{"formula": "BAlP2", "sg": "P-4m2", "xc": "DFT-r2SCAN", "volume [Å^3/atom]": 16}
{"formula": "body-centered cubic tantalum", "xc": "DFT-PBEsol", "volume [Å^3/atom]": 18, "lab value": "volume = 18.01 Å³/atom (diffraction)"}
{"formula": "Cs3KI4", "sg": "Pm-3m", "xc": "DFT-PBEsol", "volume [Å^3/atom]": 53}
{"formula": "Al2PSb", "sg": "P-4m2", "case": "-1.2% uniaxial strain along [110]", "xc": "DFT-PBEsol", "volume [Å^3/atom]": 24}